## KCrSn₂O₆ [#193]
DFT-r2SCAN results
volume: 16.2 Å³ per atom

## chalcopyrite MgSiAs₂ [#122]
DFT-HSE06 results
calculated band gap: 1.80 eV
measured: band gap = 1.83 eV

## ScHfIr₈ [#38]
PBEsol, fully quasi-harmonic results
mean linear thermal expansion at 300 K in the full quasi-harmonic approximation by PBEsol: 7.1 10⁻⁶/K

## hausmannite (Mn₃O₄), element: Mn
PBEsol+U+V (U and V by linear response) results
largest moment of an atom by PBEsol+U+V: 4.07 μB

## cubic BaMoO₃, double counting: following, kelvin: 600
PBEsol+DMFT at 600 K results
magnetic ions' share of the states at the poorer edge of the gap by DMFT, taken as 0 if there is no gap or a wide band sets it: 0.0 %

## NaVSi₂O₆ [#60]
r2SCAN+U results
energy of formation: -2.86 eV per atom

## PtI2 [P41212]
r2SCAN+rVV10 results
net moment: 0.00 μB per atom

## SrPtF6 [R-3]
DFT-r2SCAN results
energy of formation: -2.60 eV per atom

## tetragonal BaC₂
r2SCANh results
volume: 23.1 Å³ per atom

## PbFCl-type DyOCl
DFT-HSE06 results
remark: 4f levels left out
calculated band gap: 6.47 eV
measured: optical gap = 5.72 eV (tetragonal PbFCl-type, powder, diffuse reflectance spectroscopy)

## mullite-type Bi₂Ga₄O₉
DFT-r2SCAN results
density: 7.14 g/cm³
energy above competing phases: -21 meV/atom
cohesive energy: 4.61 eV/atom

## LaCuSnS₃ [#59]
DFT-PBEsol results
volume: 21.8 Å³ per atom

## Lu2CuPS2 [C2/m]
DFT-r2SCAN results
volume: 20.2 Å³ per atom

## tetragonal BaNi₂As₂ [#139]
DFT-PBE results
volume: 20.4 Å³ per atom

## calcite-type FeBO₃ [#167]
r2SCAN+rVV10 results
volume: 8.9 Å³ per atom
measured: volume = 8.95 Å³/atom (diffraction)

## TiTaN₃ [#63]
DFT-r2SCAN results
net moment: 0.00 μB per atom